{"compound": "Bi6O8S", "space_group": "R-3", "system": "at 2.5 GPa", "method": "OFR2", "computed band gap [eV]": 1.83}
{"compound": "CeLi2In", "space_group": "Fm-3m", "method": "optPBE-vdW", "magnetic moment [μB per atom]": 0.25}
{"compound": "Rh6FeCuGa8", "space_group": "I4/mmm", "method": "MACE-MPA-0 (machine-learned potential)", "volume [Å³ per atom]": 13.7}
{"compound": "ZnAl2O4 spinel", "space_group": "Fd-3m", "system": "+4.5% shear strain between [001] and [110]", "method": "GLLB-SC", "computed band gap [eV]": 6.44}
{"compound": "Ca2WInO6", "space_group": "Fm-3m", "method": "PBEsol", "lowest optical phonon at the zone centre (negative if imaginary) [cm⁻¹]": -220.4}
{"compound": "CaCoGe", "space_group": "P4/nmm", "system": "at 6 GPa", "method": "r2SCAN", "volume [Å³ per atom]": 17.3}
{"compound": "HfTi2VN4", "space_group": "Cm", "method": "PBEsol", "density of states within about 0.4 eV of the Fermi level [states/eV per atom]": 0.469, "largest spin moment on one atom [μB]": 0.568}
{"compound": "Zr6PtSn", "space_group": "Pm-3", "method": "PBEsol", "bulk modulus [GPa]": 127}
{"compound": "Hf2NbGa2", "space_group": "P4/mbm", "method": "PET-OMat-S (machine-learned potential)", "bulk modulus [GPa]": 131}
{"compound": "BiTe", "space_group": "Fm-3m", "method": "PBEsol", "volume [Å³ per atom]": 32.5, "lab value": "volume = 33.85 Å³/atom (diffraction)"}
{"compound": "Ti2VIr2CoAl2", "space_group": "I-4", "method": "PBEsol", "volume [Å³ per atom]": 13.6}
{"compound": "Ni2Cu5", "space_group": "R-3m", "method": "EAM (force field)", "volume [Å³ per atom]": 11.6}
{"compound": "Co3Cu4", "space_group": "R3m", "method": "r2SCAN", "density of states within about 0.2 eV of the Fermi level [states/eV per atom]": 0.494, "spin polarisation near the Fermi level [%]": -45.59, "largest spin moment on one atom [μB]": 1.921}
{"compound": "Li2AgAsI6", "space_group": "R-3", "system": "at 6 GPa", "method": "PBEsol", "electron effective mass [electron masses]": 0.32}
{"compound": "palmierite-type Sr3V2O8", "system": "+1.5% uniaxial strain along [1-100]", "method": "r2SCAN", "volume [Å³ per atom]": 14.2, "lab value": "unstrained Sr3V2O8 (R-3m): volume = 14.10 Å³/atom (diffraction)"}
{"compound": "LiFeBr2I2", "space_group": "C2", "method": "PBEsol+SOC", "magnetic moment [μB per atom]": 0.00}
{"compound": "MgLa2Co2", "space_group": "Cmmm", "system": "spins ferromagnetic", "method": "SCAN+rVV10", "magnetic moment [μB per atom]": 0.39}
{"compound": "Ag2InGaS4", "space_group": "I-42m", "method": "evGW0@r2SCAN", "computed smallest direct gap [eV]": 1.566}
{"compound": "ordered SnS0.5Se0.5", "system": "atomically thin sheet", "method": "LDA", "remark": "without LO-TO splitting", "highest zone-center phonon [cm⁻¹]": 272}
{"compound": "Hf3Zr2Co2", "space_group": "C2/m", "method": "PBEsol", "volume [Å³ per atom]": 18.3}
{"compound": "Pd2AlPb3", "space_group": "Fmm2", "system": "on the lattice of Pd2InPb3", "method": "r2SCAN", "density of states within about 0.2 eV of the Fermi level [states/eV per atom]": 0.406}
{"compound": "ZrPt6Al", "space_group": "P4/mmm", "method": "r2SCAN+SOC", "formation energy [eV per atom]": -0.90}
{"compound": "HBr", "space_group": "Fm-3m", "system": "at 1.5 GPa", "method": "rev-vdW-DF2", "volume [Å³ per atom]": 13.8, "lab value": "HBr (Cmc21) at ambient pressure: volume = 23.36 Å³/atom (diffraction)"}
{"compound": "CsNaLiNiO2", "space_group": "I-4m2", "method": "AM05", "computed band gap [eV]": 0.00}
{"compound": "SbTeSe4", "space_group": "C2/c", "system": "+1.5% biaxial strain in the (001) plane", "method": "LDA", "computed band gap [eV]": 0.00}
{"compound": "Ce4Pt3Au", "space_group": "Pmm2", "method": "HSE06", "density of states within about 0.2 eV of the Fermi level [states/eV per atom]": 0.602, "spin polarisation near the Fermi level [%]": -2.23, "largest spin moment on one atom [μB]": 0.996}
{"compound": "C2N2Se3", "space_group": "Pnma", "method": "evGW@r2SCAN", "computed band gap [eV]": 4.50}
{"compound": "Hf4TiAl3", "space_group": "Fmmm", "method": "optPBE-vdW", "volume [Å³ per atom]": 19.2}
{"compound": "Hf2Co", "space_group": "I4/mcm", "method": "rMS-RPBEl", "density of states within about 0.2 eV of the Fermi level [states/eV per atom]": 0.976}
{"compound": "CuO2F", "space_group": "C222_1", "system": "-1% biaxial strain in the (001) plane", "method": "HLE17", "density of states within about 0.2 eV of the Fermi level [states/eV per atom]": 0.177}
{"compound": "ordered Ta1.5Nb0.5Mo", "space_group": "I4/mmm", "system": "+1% biaxial strain in the (001) plane", "method": "PBEsol", "density of states within about 0.4 eV of the Fermi level [states/eV per atom]": 0.984, "energy relative to the unstrained cell [meV/atom]": 3.056, "mean in-plane stress, positive in tension [GPa]": 3.018}
{"compound": "Sb2S3", "system": "atomically thin sheet, +1.6% uniaxial strain along a shortest lattice vector, other dimensions held", "method": "r2SCAN", "mean distance to the nearest neighbour [Å]": 2.490, "height between the outermost atoms [Å]": 4.712, "shortest distance from S to its first shell of neighbours [Å]": 2.422, "longest distance from S to its first shell of neighbours [Å]": 2.665}